DFT results

Calculations on V₃C₂N in Immm (+1% (001) biaxial strain) with MS-PBEl yield a density of states within about 0.2 eV of the Fermi energy of 0.619 states/eV per atom.

With rVV10, we obtain for WZrSe₄ in P2/m a ρ of 7.040 g/cm^3, an average nearest-neighbor distance of 2.628 angstrom, an a-axis lattice constant of 6.212 angstrom, a unit-cell edge length b of 3.588 angstrom, a unit cell dimension c of 6.253 angstrom and an interaxial angle β in the conventional cell of 90.12 °.

With r2SCAN, we obtain for bronze-phase TiO₂ an a-axis lattice constant of 12.19 angstrom, a unit-cell edge length b of 3.733 angstrom, a unit cell dimension c of 6.560 angstrom, a ρ of 3.717 g/cm^3, an average nearest-neighbor distance of 1.851 angstrom and an interaxial angle β in the conventional cell of 107.0 °. In experiments on it, a = 12.179, b = 3.741, c = 6.525 Å (powder, diffraction, on the paper's own axes) and the density is 3.73 g/cm³ (TiO2(B), monoclinic).

Calculations on defect chalcopyrite CdGa2Se4 in I-4 with HSE06 (remark: doubtful: it includes the strain energy of another functional's geometry) yield a formation energy of -0.7 eV/atom.

Calculations on PtCs₂F₂Br₂ in Pmm2 with HSE06 yield a theoretical lowest direct band-gap energy E_dir of 3.541 eV.

With vdW-DF3-opt2, we obtain for GaAl2P3 in Imm2 (at 2 GPa) an average volume per atom of 20 Å^3/atom.

Calculations on Ga₂InNi₃Ti₃ in Amm2 with HSE06 yield a theoretical bandgap energy of 0.0 eV.

With AM05, we obtain for InSc₃O₆ in R3̄ an average volume per atom of 12 Å^3/atom.

With PBEsol, we obtain for FrNa2AsS4 in I-42m (+2.25% biaxial strain in the (100) plane) an average volume per atom of 29 Å^3/atom.

With r2SCAN+D4, we obtain for GaIn₃Mg₂O₈ in R3̄m a harmonic mean of the directional hole effective masses of 1.359 m₀.

With PBEsol, we obtain for Au6Sb3Te2Se in Cm an average volume per atom of 23 Å^3/atom.

With PBE0, we obtain for Zn₂ScSbSO₅ in P1 a theoretical lowest direct band-gap energy E_dir of 3.700 eV.

With LDA, we obtain for Sn₂CuBeAs₄ in I4̄2m (remark: doubtful: it includes the strain energy of another functional's geometry) a formation energy of 0.0 eV/atom.

Calculations on NiSrSi in P4/nmm with r2SCAN+rVV10 yield a density of states within about 0.2 eV of the Fermi energy of 0.568 states/eV per atom.

Calculations on GaZr₂C MAX phase with PBEsol (remark: without LO-TO splitting) yield a highest-frequency Γ mode without LO–TO splitting of 582 cm-1.

Calculations on Hg₂Mg₂SSe₃ in P3m1 (-2% (101̄0) biaxial strain) with PBEsol yield a wavenumber of the lowest-lying optical phonon at the Brillouin zone centre (negative if imaginary) of 17.30 cm-1.